DFT results

1. Ga1 Mg1 Pt1 [P-62m]: r²SCAN states at Fermi level with spin-orbit coupling 0.30 per eV per atom
2. KZn2Cl5 [P21/m]: r²SCAN + spin-orbit coupling valence spin splitting 0.00 meV, valence spin splitting coefficient α 0.00 eV Å, conduction spin splitting 0.00 meV, conduction spin splitting coefficient α 0.00 eV Å
3. SrAlSi [P-6m2]: r²SCAN field gradient Vzz (Sr) 1.24 ×10²¹ V/m², field gradient's asymmetry (Sr) 0.00, quadrupole coupling size (Sr) 9.14 MHz, highest NQR line (Sr) 1.52 MHz, field gradient Vzz (Al) 0.65 ×10²¹ V/m², field gradient's asymmetry (Al) 0.00
4. Ge1 Li4 O6 Rh1 [C2]: r²SCAN distance to the next valence band of its spin 0.23 eV
5. Ge1 Se4 Sr2 [P21/m]: r²SCAN + spin-orbit coupling r2SCAN gap with the coupling 1.73 eV [lab value: Ge1 Se4 Sr2 (Ama2): band gap 2.0 eV (optical)]
6. Ag1 Cl3 H1 Rb1 [C2/m]: r²SCAN+rVV10 electrons per atom (filled shells, Cl 3p) 5.6, band centre from the valence band top (filled shells, Cl 3p) -2.26 eV
7. La6ZnGe2 [Immm]: r²SCAN net moment 0.0 μB per atom
8. Ag1 Hg2 In1 Se4 [Cm]: r²SCAN+rVV10 states at the Fermi level per eV per atom of its element (Ag 4d) 0.011, states at the Fermi level per eV per atom of its element (Hg 5d) 0.001, states at the Fermi level per eV per atom of its element (In 5s) 0.00, states at the Fermi level per eV per atom of its element (In 5p) 0.00, states at the Fermi level per eV per atom of its element (Se 4p) 0.010
9. Co1 Rh1 Zr6 [I4/mmm]: r²SCAN states at the Fermi level per eV per atom of its element (Zr 4d) 0.65, states at the Fermi level per eV per atom of its element (Co 3d) 0.33, states at the Fermi level per eV per atom of its element (Rh 4d) 0.33
10. Cu1 O4 Pt1 Zn1 [Imma]: r²SCAN shifted to the HSE06 gap onset of direct absorption at 1 per μm 2.94 eV, calculated onset above band gap 0.07 eV, onset of direct absorption at 10 per μm 3.07 eV, direct absorption at 589 nm 0.00 per μm, efficiency of an ideal solar cell 0.5 μm thick by direct absorption 5.2 %
11. Au1 Cl3 H2 Rb6 [C2/m]: r²SCAN+rVV10 electrons per atom (filled shells, Rb 4p) 6.0, band centre from the valence band top (filled shells, Rb 4p) -10.28 eV, electrons per atom (filled shells, Au 5d) 10, band centre from the valence band top (filled shells, Au 5d) -1.76 eV, electrons per atom (filled shells, H 1s) 1.6, band centre from the valence band top (filled shells, H 1s) -0.11 eV
12. Ag2 Cl3 N1 [C2/m]: r²SCAN+rVV10 energy of formation -0.5 eV per atom
13. Br1 Cu1 S3 [Pmna]: r²SCAN hole mass (along c) 1.7 m_e, hole mass (along b) 2.0 m_e, hole mass (along a) 10 m_e
14. As1 Be1 Na1 [P63/mmc]: r²SCAN shear modulus 37.6 GPa, Young's modulus 89.4 GPa, Poisson ratio 0.19, density 3.17 g/cm³, hydrostatic bulk modulus 41.1 GPa, universal anisotropy index 2.2 [lab value: density 3.16 g/cm³ (Ni2In type, directly measured density)]
15. NaFe3Al6Si6O21(BO3)3F [R3m]: r²SCAN+U hole mass (along c) 27 m_e
16. Hf1 S8 Y6 [Fm-3m]: r²SCAN elastic constant (C11) 216 GPa, elastic constant (C12) 25.5 GPa, elastic constant (C44) 34.8 GPa
17. Mg1 O20 Ru4 Sr10 [I4/m]: r²SCAN elastic constant (C16) 15.9 GPa
18. Cl8 Na2 Sn1 U1 [P2/m]: r²SCAN+U shifted to the HSE06 gap refractive index at 589 nm (at 37° from a) 1.76, refractive index at 589 nm (at 39° from c) 1.86, refractive index at 589 nm (along b) 1.90
19. Al4 Hf1 Sc5 [P4/mmm]: r²SCAN mean Bader basin volume (Sc) 12.8 Å³, mean Bader basin volume (Hf) 31.0 Å³, mean Bader basin volume (Al) 26.3 Å³
20. TiPtAl [P-62c]: r²SCAN width of hyperbolic range 0.00 eV, mean interband ε2 from 800 to 2500 nm 38
21. Rb2AcPuO6 [Fm-3m]: r²SCAN+U sizes of spin moments (with spin-orbit coupling, Pu) 1.17 μB
22. CaMn4In8 [I4/mmm]: r²SCAN mean Bader basin volume (Ca) 15.5 Å³, mean Bader basin volume (Mn) 15.9 Å³, mean Bader basin volume (In) 25.2 Å³
23. Au1 Rh2 Sc2 [P4/mbm]: r²SCAN colour CIELAB (L*) 78, colour CIELAB (a*) 2, colour CIELAB (b*) 3, colour CIELAB (C*) 4
24. Cr1 Mo5 V4 [P4/mmm]: r²SCAN resistivity times mean free path along worst axis 9.30 ×10⁻¹⁶ Ω m²